HSE06 run on NaInGe₂O₆ pyroxene finished: cell length a = 10.27 Å, lattice constant b = 9.210 Å, cell length c = 5.617 Å; vs observed: a = 10.222, b = 9.181, c = 5.593 Å (single crystal, 293 K, single-crystal X-ray diffraction, on the paper's own axes)
r2SCAN run on BaSrZn₂SiSn (No. 156) finished: cell length a = 4.482 Å, cell length c = 9.558 Å
r2SCAN run on Co₂GeSi (No. 146) finished: cell length a = 6.327 Å, cell length c = 15.57 Å
PBEsol run on orthorhombic dicobalt silicide, Sn atom occupying a Co lattice site (site 1 of 2), 1 in 16 finished: cell length a = 4.876 Å, lattice constant b = 3.724 Å, cell length c = 7.084 Å, average nearest-neighbor distance at the 13-coordinate dopant site = 2.607 Å, atomic volume change ΔΩ/Ω0 = 4.542 %
r2SCAN run on Ga₄AlSb₅ (No. 119) finished: cell length a = 4.344 Å, cell length c = 30.70 Å
r2SCAN run on NbVO5 (Pnma), Ge substituting for V, 1 in 4 finished: cell length a = 11.90 Å, lattice constant b = 5.555 Å, cell length c = 6.976 Å, average nearest-neighbor distance at the 4-coordinate dopant site = 1.731 Å, atomic volume change ΔΩ/Ω0 = -0.103 %
PBEsol run on SrAuSbTe₃ (No. 11), Ge atom occupying a Sb lattice site, 1 in 4 finished: cell length a = 8.854 Å, lattice constant b = 4.338 Å, cell length c = 9.593 Å, average nearest-neighbor distance at the 6-coordinate dopant site = 2.977 Å, atomic volume change ΔΩ/Ω0 = -0.493 %
r2SCAN run on titanium digermanide (No. 11) finished: cell length a = 3.654 Å, lattice constant b = 3.675 Å, cell length c = 7.406 Å, crystal density = 6.654 g cm⁻³, average nearest-neighbor distance = 2.602 Å, average bond length from Ge to its 8 closest atoms = 2.701 Å; vs observed: TiGe2 (TiSi2 type, Fddd): density 6.69 g/cm³ (X-ray)